First-principles data

compound  space group  system  expt.  method  remark  result
rhombohedral ordered Si0.3Ge0.7  R3m  (0001)-plane biaxial strain: +1%  -  GAM  -  volume per atom 23.6 A^3/atom
orthorhombic SnS  Pnma  ε_[001] = -1%, uniaxial  unstrained SnS (Pnma): volume 24.31 Å³/atom (diffraction)  r2SCAN  -  volume per atom 25.5 A^3/atom
cubic NbCoSi  F-43m  -  -  PBEsol  -  bulk modulus B0 210 GPa
orthorhombic ordered KTa0.5Nb0.5O3  Imm2  (010)-plane biaxial strain: -2%  -  DD-r2SCANH+SOC  doubtful: the cell's symmetry or starting geometry may have kept it from a lower structure  computed minimum vertical band gap 3.688 eV
orthorhombic Al3NPAs  Imm2  ε_[010] = -0.5%, uniaxial  -  r2SCAN0  -  computed E_gap 2.10 eV
hexagonal ZrNiZnAl  P-6m2  -  -  HSEsol  -  density of states N(E) averaged over approximately EF ± 0.2 eV 0.246 states/eV per atom
AgGa3As2Se2  P-4m2  +2.4% biaxial strain in the (110) plane, other dimensions held  -  PET-MAD-S 1.6+D3(BJ) (machine-learned potential)  -  E(ε) − E(0) 10.85 meV per atom; direction-averaged in-plane stress σip (positive for tension) 2.924 GPa
ZnWO4  P2/c  +2% uniaxial strain along [010], other dimensions held  unstrained ZnWO4 (wolframite, P2/c): highest zone-centre phonon 906.9 cm⁻¹ (highest Raman-active mode (Ag); infrared modes not listed, Raman spectroscopy)  PBEsol  without LO-TO splitting  maximum zone-center phonon frequency (no LO-TO splitting) 869 1/cm
rhombohedral ordered K0.5Na0.5BaBr3  R3  under biaxial strain of +1.5% in the (0001) plane, other dimensions fixed  -  PBEsol  -  E(ε) − E(0) 1.962 meV per atom; direction-averaged in-plane stress σip (positive for tension) 0.529 GPa
InGa3As2SbP  Pm  -  -  HSE06  doubtful: it includes the strain energy of another functional's geometry  E_mix (ref. InGa3As2Sb2 and InGa3As2P2, both Amm2) 25.91 meV per atom
tetragonal Ti2AlSn  I-4m2  -  -  PBEsol  without LO-TO splitting  maximum zone-center phonon frequency (no LO-TO splitting) 317 1/cm
trigonal LaY2NO2  P-3m1  cell parameters taken from LaSc2NO2  -  r2SCAN+SOC  doubtful: the average over energy may be far from the value at the Fermi level itself, and can even change the other way  density of states N(E) averaged over approximately EF ± 0.2 eV 0.212 states/eV per atom
tetragonal B2CS  I-42d  -  -  LDA  -  average electron effective mass 0.36 m₀
L12 CrPd3  Pm-3m  -0.5% uniaxial strain along [001]  -  LDA  -  density of states N(E) averaged over approximately EF ± 0.4 eV 1.216 states/eV per atom; highest spin magnetic moment among all atomic sites 2.854 Bohr magnetons
B1 NaH  -  -  volume 14.53 Å³/atom (diffraction)  LDA  -  volume per atom 12.9 A^3/atom
monoclinic HgInAsSe  Cm  -  -  HSE06  -  volume per atom 28.9 A^3/atom
Cd4ZnS4Se  R3m  +3.6% biaxial strain in the (0001) plane  -  r2SCAN  -  strain perpendicular to the (0001) plane -2.942 %
tetragonal Al5N4Sb  I-4m2  -  -  LDA  -  density of states N(E) averaged over approximately EF ± 0.2 eV 0.233 states/eV per atom
ZnAl2Se4  I-42m  -  ZnAl2Se4 (I-4): band gap 3.68 eV (single crystal, 10 K, direct, from A exciton series limit, E||c, excitonic reflection spectra)  GW (G0W0@PBEsol)  -  computed minimum vertical band gap 3.313 eV
tetragonal SrMgAg5  I-4m2  ε_[001] = -0.75%, uniaxial  -  mBEEF  -  density of states N(E) averaged over approximately EF ± 0.2 eV 0.363 states/eV per atom
tetragonal ZrWGe2Si2  P4mm  -  -  PBEsol  -  resistivity ρ at 300 K 24.2 micro-ohm cm
Ag2ScInS4  I-4  -  -  PBEsol  -  bulk modulus B0 64 GPa
Rb2TaSBr5  I4mm  -  -  PBEsol  without LO-TO splitting  maximum zone-center phonon frequency (no LO-TO splitting) 466 1/cm
monoclinic LaMg2As2  C2/m  -  -  LAK  -  computed E_gap 0.00 eV
trigonal ordered In0.5Ga0.5Te  P3m1  -  -  rVV10  -  lowest Γ-point phonon frequency excluding acoustic modes (imaginary reported as negative) 18.16 1/cm
BaIrSnO6  P312  -  -  PBEsol+SOC  not the ground state  net magnetization 0.21 Bohr magnetons per atom
2H-NbSe2  -  (0001)-plane biaxial strain: +1.5%  -  r2SCAN+D3(BJ)  without LO-TO splitting  maximum zone-center phonon frequency (no LO-TO splitting) 289 1/cm
monoclinic ordered NbTe1.25S0.75  Cm  -  -  rSCAN  doubtful: it includes the strain energy of another functional's geometry  E_mix (ref. NbTe2 and NbS2, both P-3m1) 1.944 meV per atom
rhombohedral ordered In0.6Al0.4As0.6P0.4  R3m  -  -  HSE06  -  computed minimum vertical band gap 1.303 eV
SrZrSO6  P312  -  -  evGW0@r2SCAN  -  computed E_gap 4.70 eV
monoclinic ordered Pb2CdS1.5Se1.5  C2/m  -  -  PBEsol  -  ΘD (elastic) 209.8 K
tetragonal LaY4LiS8  I-4  -  -  MACE-MPA-0 (machine-learned potential)  -  Hill-averaged shear modulus GH 31.44 GPa; Young's modulus E in the Hill approximation 82.70 GPa; single-crystal elastic constant C11 137.3 GPa; single-crystal elastic constant C12 43.64 GPa; single-crystal elastic constant C13 40.80 GPa; single-crystal elastic constant C33 146.9 GPa